Calculated properties

Formula	Space group	System	Theory	Result	observed
3R-MoSe2	R3m, #160	-	HSE06+D3	effective mass of electrons 0.54 m_e	MoSe2 (1H monolayer, P63/mmc): electron mass = 0.8 m_e (monolayer, temperature dependence of Shubnikov-de Haas oscillation amplitude)
SrMg2Au2Pb2	R-3m	-	rMS-RPBEl	calculated bandgap 0.0 eV	-
CF3I	Cmce, #64	at 1 GPa	r2SCAN+rVV10	effective mass of electrons 6.78 m_e	-
ScIn3AlN5 (scandium indium aluminum nitride)	Imm2, #44	+3% (001) biaxial strain	DSH	calculated bandgap 1.8 eV	-
GeTi3O8	P2/m, #10	-	GGA-PBEsol	V/N 10 A^3/atom	-
Pb2SnO4 (lead tin oxide)	I4/mmm, #139	-	mBEEF	V/N 15 A^3/atom	-
Ti6C3S2	C2/m, #12	+2% (100) biaxial strain	HSEsol	calculated bandgap 0.0 eV	-
C6H16I2N2Pd	C2/c, #15	at 2 GPa	r2SCAN+rVV10	effective mass of electrons 1.04 m_e	-
MgMn2B2 (magnesium manganese boride)	I4/mmm, #139	-	GGA-PBEsol	calculated bandgap 0.0 eV	-
Nb-Rh compound NbRh	Pmma, #51	-	GGA-PBEsol	density of states within about 0.2 eV of the Fermi energy 1.020 states/eV per atom; average v_F 4.085 10⁵ m/s	-
HfTaS2Se2	C2/m, #12	-1.5% (100) biaxial strain	r2SCAN+D3(BJ)	V/N 22 A^3/atom	-
NaAc2FeSe6 (sodium actinium iron selenide)	Fm-3m, #225	-	PBEsol+SOC	total magnetic moment per atom 0.2 μB per atom	-